At the r²SCAN level, Nb3F7 (P-6, hexagonal) shows a mass density of 4.55 g/cc, an E_hull (compound itself excluded from the hull) of 298 meV atom⁻¹ and a cohesive energy per atom of 5.21 eV per atom.
According to r²SCAN, MnCaLi3N3 (R-3, rhombohedral) has a ΔEf of -0.81 eV per atom.
At the r²SCAN level, NiMoAs (Pnma, orthorhombic) shows a calculated band gap of 0.00 eV.
According to HSE, KHoC2O6 (C2/c, monoclinic) (remark: 4f levels left out) has a calculated smallest valence-to-conduction band separation at the same k-point of 6.28 eV.
According to HSE, PbSb2O6-type SrSb2O6 has a calculated band gap of 4.88 eV. Experiment gives it a band gap of 5.0 eV (powder, optical).
At the r²SCAN+rVV10 level, portlandite CaO2H2 shows a ΔEf of -2.05 eV per atom. In the lab, CaO2H2 (P-3m1) shows a formation enthalpy of -986 kJ/mol (298 K).
At the r²SCAN+rVV10 level, a (110) slab of OsRu2CeB2 (Cmmm, orthorhombic) shows a γ_surf of 2.67 J/m^2.
According to r²SCAN, NpCaO4 (C2/m, monoclinic) has an average volume per atom of 12.7 Å3/atom.
According to HSE06 defect energies in mass action, aluminum-doped 4H-SiC with a doping concentration of 10^17.6 cm⁻³, grown at 1200 °C and anion share 1 (remark: an upper limit) has a common logarithm of the compensating charge per cubic centimetre of 12.
According to our DFT code (LDA), Sn-containing Si(001) at +3.8% strain in equilibrium with a reservoir of H at Δμ = 0 eV has a chemical potential Δμ at clearing of -1.06 eV, a mean surface stress ⟨f⟩ of -0.682 N/m and a distance from a phase boundary of 0.14 eV.
According to VASP (HSE06 on PBE+U geometries), C-doped GaN has a trap energy ET − EV of 0.9577 eV, a hole capture barrier ΔEb of 0.203 eV, a log10 of the hole-capture rate coefficient of -6.83 cm³/s and a temperature of the DLTS peak of 433 K.
According to r²SCAN, K4CO4 (C2/c, monoclinic) has a ΔEf of -1.52 eV per atom.
At the r²SCAN+rVV10 level, SrCl2·2H2O (C2/c, monoclinic) shows a calculated band gap of 5.89 eV.
According to our DFT code (LDA), Al/AlP(2 ML)/Si(110) has an n-type Schottky barrier height of 1.18 eV, a log₁₀ D(E_midgap) of 13.42 per eV and cm² and an interface separation work (W_sep) of 2.09 J/m^2.
According to band alignment in G0W0 (on r²SCAN's bands), a (100) slab of GaInBeTe4 (I-4, tetragonal) (against: TiO2) has a hole barrier height Φh from rutile-phase TiO2 (G0W0) of -1.73 eV and a lower of the G0W0 electron and hole injection barriers from rutile TiO2 of -1.73 eV.
At the r²SCAN+rVV10 level, Pd4Pb5 (R3m) shows a calculated band gap of 0.00 eV.
According to r²SCAN, Be2Cu2Rh (P2/m, monoclinic) has a ΔEf of -0.32 eV per atom.
At the r²SCAN level, Ru5Ti3Ge2 (R-3m, rhombohedral) shows a magnetic moment of 0.00 μB/atom.
According to r²SCAN+rVV10, elpasolite YNaCs2Cl6 has an average volume per atom of 30.1 Å3/atom. Experimentally, it has a volume of 30.97 Å³/atom (diffraction).
According to GGA-PBE, Co3Y (R-3m, rhombohedral) has a ΔEf of -0.17 eV per atom.
At the r²SCAN level, HfSi2PoO8 (I-4m2, tetragonal) (gap: HSE06, wavelength: 589, thickness: 500) shows a calculated Kane energy EP of the lowest direct interband transition of 2.14 eV.
At the r²SCAN level, ScBaRbSi2O7 (P21/m, monoclinic) shows a magnetic moment of 0.00 μB/atom.
According to r²SCAN, the (112) surface of LaNi2Sn2 (P4/nmm) has a r2SCAN molecular adsorption energy of CH4 of -0.25 eV.
According to HSE, GeOF2 (Cmcm, orthorhombic) has a calculated smallest valence-to-conduction band separation at the same k-point of 5.67 eV.